Calculated properties

HSE06 hybrid DFT gives Sr2CaMoO6 (P21/c) a calculated band-gap energy of 3.87 eV. When it is measured, the band gap is 2.7 eV (powder, diffuse reflectance).
r2SCAN meta-GGA predicts that Ho3GaO6 (Cmc21) (remark: 4f levels left out) has a calculated minimum direct energy gap of 4.44 eV.
r2SCAN meta-GGA gives Pd13Al2 (P-1) a formation energy per atom of -0.35 eV per atom.
r²SCAN+rVV10 predicts that the (01-12) facet of rhombohedral ZnSiF6 (zinc hexafluorosilicate) (R-3, #148) has a depth of the conduction band minimum below the vacuum level in semilocal DFT of 3.70 eV and a semilocal ionization energy of 10.52 eV.
DD-RSH-CAM, as a correction to r²SCAN predicts that the (100) facet of tetragonal Al1 In1 Sb2 (P-4m2, #115) has an E_vac − E_CBM (DD-RSH-CAM) of 3.70 eV and a DD-RSH-CAM ionization potential of the most stable surface of 4.98 eV.
r2SCAN meta-GGA predicts that WRh7 (Cmmm) has a bulk modulus B0 of 287 GPa.
r²SCAN+rVV10 gives tetragonal ZnSnAs2 (zinc tin arsenide) (P-4m2, #115) a magnetization M of 0.00 Bohr magnetons per atom.
HSE06 hybrid DFT gives Sr3PbF8 (I4/mmm) a calculated band-gap energy of 6.78 eV.